DFT results

Q: What does r2SCAN+rVV10 give for the (001) surface of Ac2Pd2Hg [Pmmn]?
A: The surface energy is 0.8 J/m².

Task: estimate the DFT (r2SCAN) result for a (01-12) slab of Hf<sub>2</sub>S [P-3m1].
Answer: surface energy 1.7 J/m²

Q: What does DFT-PBE give for the (001) surface of CsRh2Si2 [I4/mmm]?
A: The surface energy is 0.3 J/m².

Q: What does an independent-particle absorption spectrum (r2SCAN, shifted to HSE06's gap) give for CrVO4-type InPO<sub>4</sub> [Cmcm] (gap: HSE06, wavelength: 589, thickness: 500)?
A: The computed height of the onset of absorption above the band gap is 1.74 eV, the refractive index at 589 nm is 1.72 and the birefringence at 589 nm is 0.048.
Experimentally, it has a refractive index of 1.623 (orthorhombic, greatest principal value).

Q: What does VASP (PBEsol) give for ZnTe doped to 10^18.5 cm⁻³ with sodium, grown at 830 °C in 10^−1 bar of hydrogen with the anion chemical potential a fraction 0.67 of the way from the anion-poor to the anion-rich limit, and subsequently annealed at 450 °C?
A: The log10 of the holes per cm³ is 18.80, the log10 of the solubility per cm³ is 18.79 and the supersaturation is -0.0666 eV.

Q: What does band alignment (HSE06, as a correction to r2SCAN+rVV10) give for a (001) slab of CuAlGeSe<sub>4</sub> [I-4] (against: TiO2)?
A: The barrier for electrons from rutile TiO2 by HSE06 at the most stable face is 0.86 eV, the barrier for holes from rutile TiO2 by HSE06 is -2.81 eV and the limiting barrier from rutile TiO2 by HSE06 is -2.81 eV.

Task: estimate the DFT-PBEsol result for La2Rh2Al [C2/c].
Answer: magnetic moment 0.0 μB per atom

Q: What does PBEsol with the dimer method give for Cd knocked out of AlAs at −2.5% strain?
A: The barrier against return is 0.416 eV.

Task: estimate the DFT (r2SCAN) result for BaLuPt<sub>2</sub> [Pmmn].
Answer: formation energy -1.0 eV per atom

Task: estimate the DFT-PBE result for La5InN4 [Cmmm].
Answer: density 6.61 g/cm³, energy above competing phases 69 meV/atom, cohesive energy 5.53 eV/atom and states at Fermi level 0.19 per eV per atom

Q: What does r2SCAN, averaged at 300 K give for Na<sub>2</sub>ZrBr<sub>6</sub> [R-3]?
A: The mean hole mass is 1.23 mₑ.

Q: What does r2SCAN+rVV10 give for ZrTiTe<sub>4</sub> [P2/m]?
A: The exfoliation energy is 21.9 meV/Å² and the exfoliation energy without the dispersion term is 5.9 meV/Å².

Task: estimate the DFT (r2SCAN) result for stillwellite-type CaBPO<sub>5</sub>.
Answer: volume 11 Å³ per atom
As measured, CaBPO5 (P3121) has a volume of 10.65 Å³/atom (diffraction).

Q: What does r2SCAN+rVV10 give for a (100) slab of gamma-ZrH [P4<sub>2</sub>/mmc]?
A: The surface energy is 2.1 J/m².

Q: What does our DFT code (r2SCAN) give for GaN, doped with 10^15.6 cm⁻³ Mg, grown at 750 °C with anion share 1 and 10^0 bar of hydrogen (remark: hydrogen from H2 or its compound with the anion, whichever gives it the lower chemical potential)?
A: The Fermi level at 300 K is 0.268 eV.

Q: What does DFT (r2SCAN) give for AcRh<sub>6</sub>GaGe<sub>3</sub> [I4mm]?
A: The formation energy is -0.6 eV per atom.

Task: estimate the VASP (PBEsol with hybrid band edges) result for GaAs incorporating 20% GaP and 10^19.22 beryllium atoms per cm³, grown at 650 °C with anion share 0.57 under a hydrogen pressure of 10^−1 bar and subsequently heat-treated at 550 °C.
Answer: log10 of the holes per cm³ 19.17, acceptor level 0.0240 eV and supersaturation -0.116 eV

Task: estimate the r2SCAN+D4 result for hexagonal GeSe.
Answer: formation energy -0.2 eV per atom
Experiment gives GeSe (Pnma) a formation enthalpy of -50.3 kJ/mol (298.15 K, fluorine combustion calorimetry).

Q: What does DFT (r2SCAN) give for X2-Sc<sub>2</sub>SiO<sub>5</sub>?
A: The formation energy is -3.6 eV per atom.

Task: estimate the DFT (r2SCAN) result for the (13-3) surface of Na2SnO3 [C2/c].
Answer: surface energy 0.8 J/m²

Q: What does DFT-PBE give for Ag deposited on Pd(100) at 355 K and 15 ML/s?
A: The descent barrier is 0.468 eV.

Q: What does VASP (PBEsol with hybrid band edges) give for InSe doped to 10^18.2 cm⁻³ with cadmium and grown at 650 °C in 10^0 bar of hydrogen with the anion chemical potential a fraction 0.7 of the way from the anion-poor to the anion-rich limit (remark: in holes, at the solubility limit)?
A: The log10 of the doping limit per cm³ is 15.35.

Q: What does VASP (HSE06 single points, Freysoldt) give for fourfold vacancy beside Sn in HfO2 at Δμ(O) = −2 eV?
A: The depth of the first electron is 2.55 eV and the optical depth of the first electron is 4.35 eV.

Task: estimate the r2SCAN+rVV10 result for BaNi2Si2 [I4/mmm].
Answer: density 5.39 g/cm³, energy above competing phases 74 meV/atom, cohesive energy 4.86 eV/atom and states at Fermi level 0.48 per eV per atom

Task: estimate the DFT (r2SCAN) result for NpAu2Cd2 [C2/m].
Answer: largest atomic moment 3.81 μB, magnetisation 0.00 T, size of the spin polarisation at Fermi level 0.0 % and lead of parallel spins over the best other order -159 meV per magnetic atom

Q: What does VASP (mBJ) give for Ga<sub>2</sub>AsP (0.6 µm, 1e15 cm⁻³ doping)?
A: The breakdown voltage is 30.1 V and the electrons' ionisation threshold is 3.16 eV.

Task: estimate the DFT-PBE result for a (010) slab of BaPt [Cmcm].
Answer: surface energy 0.3 J/m²

Task: estimate the DFT (r2SCAN) result for La<sub>5</sub>Rh<sub>4</sub>P [Immm].
Answer: volume 25 Å³ per atom

Q: What does DFT (r2SCAN) give for Hf2V3Os [R-3m]?
A: The formation energy is -0.4 eV per atom.

Q: What does DFT-PBEsol give for ⅔ H + ⅓ I on Si(111) at −2% strain?
A: The grafting energy is -0.271 eV per site.

Q: What does DD-r2SCANH with spin-orbit coupling give for Rb4MgCdO4 [I222]?
A: The excess of the least direct gap over the band gap by DD-r2SCANH is 0.09 eV.

Q: What does DFT (r2SCAN) give for Li<sub>3</sub>P<sub>3</sub>O<sub>3</sub>N<sub>4</sub> [P-6]?
A: The computed band gap is 5.4 eV.